Comparing methods with experiment: lattice constant a

L12 PrPt3 (Pm-3m)
- expt.: 4.066 Å (ordered Cu3Au type)
- calculated, PBEsol: 4.102 Å

Hf6CoBi2 (P-62m)
- expt.: 7.778 Å (polycrystal, powder XRD)
- calculated, PBE: 7.858 Å

Ba3Tb2O5Cl2 (I4/mmm)
- expt.: 4.432 Å (single crystal, 200 K, single-crystal X-ray diffraction)
- calculated, PBEsol: 4.401 Å

MnRhP (P-62m)
- expt.: 6.223 Å (X-ray diffraction)
- calculated, r²SCAN: 6.224 Å

Mg2Pb (Fm-3m)
- expt.: 6.81 Å (anti-fluorite, 298 K)
- expt.: 6.836 Å (antifluorite, 298 K)
- expt.: 6.84 Å (fluorite type)
- expt.: 6.799 Å (antifluorite)
- calculated, rev-vdW-DF2: 6.878 Å
- calculated, vdW-DF2: 7.085 Å
- calculated, PBEsol: 6.828 Å
- calculated, PBE0: 6.828 Å
- calculated, AM05: 6.85 Å
- calculated, r²SCAN: 6.823 Å
- calculated, PBE: 6.915 Å
- calculated, LDA: 6.748 Å

B1 NdSe
- expt.: 5.907 Å (NaCl type)
- calculated, PBE: 6.033 Å

Ag2HgI4 (P-42m)
- expt.: 6.34 Å (diffraction)
- calculated, HSE06: 6.588 Å
- calculated, PBEsol: 6.347 Å
- calculated, r²SCAN: 6.499 Å

cubic antiperovskite Sr3NBi
- expt.: 5.207 Å (cubic antiperovskite)
- calculated, PBE: 5.257 Å
- calculated, r²SCAN: 5.23 Å
- calculated, PBEsol: 5.18 Å